Computed values

At the SCAN+rVV10 level, a neutral Ru antisite on the La site (3-fold site) in CaLa2Ru intermetallic in C2/m (24 atoms per supercell) shows a DOS near E_F (about ±0.4 eV) of 0.811 states/eV per atom. According to mBEEF, YbPdPb intermetallic in P-62m has a DOS near E_F (about ±0.4 eV) of 0.417 states/eV per atom. According to r2SCAN, W2Fe3Si (tungsten iron silicide) in P63/mmc has a DOS near E_F (about ±0.4 eV) of 0.479 states/eV per atom, a spin polarisation in the vicinity of the Fermi level of 11.25 % and a largest single-site spin moment (m_max) of 2.549 μB. At the PBEsol level, a neutral Cs vacancy in CsUZrTe5 (cesium uranium zirconium telluride) in Pmma (32 atoms per supercell) shows a DOS near E_F (about ±0.4 eV) of 0.943 states/eV per atom, a spin polarisation in the vicinity of the Fermi level of 65.13 %, a net spin magnetisation per cell of 6.393 μB and a largest single-site spin moment (m_max) of 1.726 μB. At the PBEsol level, substitutional Al on the Ge site (site 2 of 6) in Sn3Ge6Si in Cm (site fraction 1/18) shows a DOS near E_F (about ±0.4 eV) of 0.155 states/eV per atom. According to r2SCAN, L12 Fe3Ga has a DOS near E_F (about ±0.4 eV) of 0.452 states/eV per atom, a spin polarisation in the vicinity of the Fermi level of -44.23 % and a largest single-site spin moment (m_max) of 2.586 μB. Measurements on Fe3Ga (Fm-3m) find an ordered moment of 2.5 μB (for Fe). According to r2SCAN, substitutional vanadium on the W site in CrB-type tungsten monoboride (site fraction 1/14) has a DOS near E_F (about ±0.4 eV) of 0.366 states/eV per atom. At the PBEsol level, Zr4NiGa in I422 shows a DOS near E_F (about ±0.4 eV) of 1.112 states/eV per atom. At the rMS-RPBEl level, TaSn2SSe5 in P3m1 shows a DOS near E_F (about ±0.4 eV) of 0.230 states/eV per atom. At the r2SCAN level, MoCo3 intermetallic in I4/mmm shows a DOS near E_F (about ±0.4 eV) of 0.829 states/eV per atom, a spin polarisation in the vicinity of the Fermi level of -26.98 % and a largest single-site spin moment (m_max) of 1.505 μB. According to HSE12s, Ta5VSn2 in P-4m2 has a DOS near E_F (about ±0.4 eV) of 0.800 states/eV per atom. At the HSEsol level, substitutional Ge on the As site in Sc3As2Se in C2/m (site fraction 1/10) shows a DOS near E_F (about ±0.4 eV) of 0.216 states/eV per atom. According to PBEsol, HfTaN (hafnium tantalum nitride) in P4/nmm has a DOS near E_F (about ±0.4 eV) of 0.441 states/eV per atom. At the HSE06 level, ZrTi2TaN4 (zirconium titanium tantalum nitride) in P2/m shows a DOS near E_F (about ±0.4 eV) of 0.322 states/eV per atom. At the PBEsol level, Sn substituting for Al in NiZnAl4 in Fddd (1 in 16) shows a DOS near E_F (about ±0.4 eV) of 0.290 states/eV per atom. At the vdW-DF3-opt1 level, Ba2PtCu intermetallic in R3m shows a DOS near E_F (about ±0.4 eV) of 0.736 states/eV per atom.